BiRuO4 (P21/c, monoclinic) was studied in r2SCAN meta-GGA, where its density equals 8.21 g cm⁻³, its formation energy with respect to competing phases equals 7 meV atom⁻¹ and its cohesive energy (E_coh) equals 4.52 eV per atom.
Within G0W0 from HSE06, InMoO3 (R-3, rhombohedral) (start: HSE06) is found to have a G0W0 quasiparticle band gap with an HSE06 starting point of 2.36 eV, a minimum spin-conserving direct band gap (HSE06+G0W0) of 2.52 eV, a spin splitting of the conduction band edge (HSE06+G0W0) of 0.00 eV and an energy separation between spin-up and spin-down valence band maxima from one-shot GW on HSE06 of 0.00 eV.
Li2HfO3 (C2/c) was studied in derived from the RPA on formation and cohesion (on r2SCAN's orbitals), where its RPA formation energy per O atom equals -6.05 eV.
Within r2SCAN meta-GGA, the (103) surface plane of CaMnBeP2 (P4/nmm, tetragonal) is found to have a γ_surf of 0.56 J/m².
Within r2SCAN meta-GGA, the (100) surface of Hg3Cd4Te6I2 (Cm) is found to have a γ_surf of 0.18 J/m².
Within AFQMC on the volume (with the RPA's size correction), sodium hexafluorophosphate (Fm-3m, cubic) is found to have an AFQMC equilibrium volume of 14.76 Å^3/atom and a relative AFQMC correction to the equilibrium volume of 1.1 %. Measurements on it find a volume of 13.79 Å³/atom (diffraction).
CrRhP (P-62m) was studied in r2SCAN meta-GGA, where its shear modulus G equals 85 GPa and its E equals 221 GPa.
Mn2Sc2S5 (R3m, rhombohedral) was studied in r2SCAN+rVV10, where its calculated direct band gap equals 1.01 eV.
Within r2SCAN with spin-orbit coupling in second variation, FeCo2B (Pnma) is found to have a μ_orb of the most magnetic atom (r2SCAN) of 0.050 μB.
Nd13Co18H24 (P4/mmm) was studied in r2SCAN meta-GGA, where its density equals 6.64 g cm⁻³, its formation energy with respect to competing phases equals 50 meV atom⁻¹ and its electronic density of states at the Fermi level N(EF) equals 0.46 per eV per atom.
Pd2CoSb (I4/mmm, tetragonal) (double counting: fixed, bands: r2scan, kelvin: 600) was studied in r2SCAN+DMFT at 600 K with a fixed double counting, where its magnetic-ion PDOS normalized to the total DOS at the poorer DMFT gap edge (0 when the gap is absent or determined by a wide band) equals 0.00 %.
Mg6TcO8 (Fm-3m, cubic) was studied in HSE06 hybrid DFT, where its calculated direct band gap equals 3.67 eV.
Within vdW-DF-cx, silicon disulfide (P42/nmc, tetragonal) is found to have a volume per atom of 20.6 Å^3/atom. Measurements on SiS2 (I-42d) find a volume of 21.34 Å³/atom (diffraction).
Ag2GeRuSiS5 (Cc, monoclinic) (spin-unpolarized) was studied in r2SCAN+rVV10, where its calculated bandgap equals 0.87 eV.
LiSbBr4 (P2/m, monoclinic) was studied in HSE06 hybrid DFT, where its calculated bandgap equals 2.42 eV.
LiNiPd2 (P4/mmm, tetragonal) was studied in DFT (PBEsol) (remark: the magnetic order is undecided), where its net spin moment equals 0.12 μB per atom.